- iron(II) oxide (FeO) (space group P42/mmc, #131): r2SCAN+U average volume per atom 12 Å³ per atom [experiment: FeO (R-3m): volume 10.04 Å³/atom (12 K, diffraction)]
- TiGd3O6 (space group I-4m2, #119): r2SCAN+U average volume per atom 14 Å³ per atom
- W3In (space group P4/nmm): DFT (r2SCAN) average volume per atom 18 Å³ per atom
- Ga3C (space group P-3m1, #164): DFT (r2SCAN) average volume per atom 16 Å³ per atom
- TaFe2Ca2N5 (space group C2, #5): hybrid DFT (HSE06) average volume per atom 12 Å³ per atom
- CoWO7Se (space group Pmn21, #31): r2SCAN+U+rVV10 average volume per atom 13 Å³ per atom
- VPdSe2 (space group C2/m, #12): DFT (r2SCAN) average volume per atom 18 Å³ per atom
- TiCrMnC (space group P4/nmm): DFT (r2SCAN) average volume per atom 12 Å³ per atom
- InMgN (space group P4/nmm, #129): DFT (r2SCAN) average volume per atom 18 Å³ per atom
- MoGaO2 (space group P-1, #2): DFT (r2SCAN) average volume per atom 12 Å³ per atom
- PtSc (space group Cmcm, #63): DFT (r2SCAN) average volume per atom 19 Å³ per atom [experiment: PtSc (Pm-3m): volume 17.48 Å³/atom (diffraction)]
- HfCu2O3 (space group P-1, #2): DFT (r2SCAN) average volume per atom 12 Å³ per atom